Simulation summary

We ran r2SCAN0 on potassium hexafluoroaluminate [I4/m] and found that its theoretical direct band gap is 10.28 eV, its ρ_calc is 2.83 g/cm^3 and its energy above the convex hull of competing phases is 5 meV atom⁻¹.

We ran hybrid DFT (HSE06) on vacancy-ordered double perovskite cesium zirconium chloride and found that its theoretical direct band gap is 5.02 eV. Experiment gives Cs2ZrCl6 (Fm-3m) an optical gap of 4.77 eV (nanostructure, UV-visible absorption onset).

When Cu4KCsP2 [R3m] is calculated with hybrid DFT (HSE06), the theoretical direct band gap is 2.38 eV, the ρ_calc is 3.66 g/cm^3 and the energy above the convex hull of competing phases is 14 meV atom⁻¹.

We ran HSEsol on sulvanite-type copper niobium sulfide and found that its theoretical direct band gap is 3.17 eV, its ρ_calc is 4.17 g/cm^3 and its energy above the convex hull of competing phases is -58 meV atom⁻¹.

We ran hybrid DFT (HSE06) on Sr3IrC3N3 [P6_3/m] and found that its theoretical direct band gap is 1.95 eV.

When RbNb2MoRe3Te6 [Pm] is calculated with hybrid DFT (HSE06), the theoretical direct band gap is 1.18 eV.

We ran hybrid DFT (HSE06) on AgHgSBr [P2/m] and found that its theoretical direct band gap is 2.29 eV.

When AgLuTe2 [P-3m1] is calculated with hybrid DFT (HSE06), the theoretical direct band gap is 2.04 eV.

When ScMnCaO4 [C2] is calculated with r2SCAN+U+rVV10, the theoretical direct band gap is 1.44 eV.

We ran DFT (r2SCAN) on CaSiF6 [R-3] and found that its theoretical direct band gap is 8.78 eV.

When Sn2AcBr7 [C2/c] is calculated with hybrid DFT (HSE06), the theoretical direct band gap is 3.48 eV.

When MgHfO3 [R3c] is calculated with PBE0, the theoretical direct band gap is 7.66 eV, the ρ_calc is 7.32 g/cm^3 and the energy above the convex hull of competing phases is 30 meV atom⁻¹.

When NbMgNa3O5 [P2/c] is calculated with hybrid DFT (HSE06), the theoretical direct band gap is 4.51 eV.

We ran r2SCAN+rVV10 on gadolinium dioxymonocyanamide [P-3m1] and found that its theoretical direct band gap is 4.11 eV.

When CdHfF6 [Fm-3m] is calculated with r2SCAN+U, the theoretical direct band gap is 7.03 eV.

When AcSCl [Pca2_1] is calculated with hybrid DFT (HSE06), the theoretical direct band gap is 4.35 eV.

We ran DFT (r2SCAN) on Sr2MgTeO6 [C2/m] and found that its theoretical direct band gap is 3.53 eV.

We ran hybrid DFT (HSE06) on GeF3 [Fm-3m] and found that its theoretical direct band gap is 5.94 eV, its ρ_calc is 3.26 g/cm^3 and its energy above the convex hull of competing phases is 6 meV atom⁻¹.

We ran HSEsol on LiAlSiS4 [I-4] and found that its theoretical direct band gap is 4.14 eV, its ρ_calc is 2.24 g/cm^3 and its energy above the convex hull of competing phases is 20 meV atom⁻¹.

We ran hybrid DFT (HSE06) on RbCs3Te4 [P-6m2] and found that its theoretical direct band gap is 1.68 eV.

We ran hybrid DFT (HSE06) on Zn2HgF6 [C2/m] and found that its theoretical direct band gap is 4.22 eV, its ρ_calc is 5.86 g/cm^3 and its energy above the convex hull of competing phases is 14 meV atom⁻¹.

When Ag2KAsSe4 [I-42m] is calculated with hybrid DFT (HSE06), the theoretical direct band gap is 1.02 eV.

We ran hybrid DFT (HSE06) on Hg2SnSe4 [I-4] and found that its theoretical direct band gap is 1.04 eV.

We ran r2SCANh on Be5B12 [P1] and found that its theoretical direct band gap is 0.74 eV and its ρ_calc is 2.29 g/cm^3.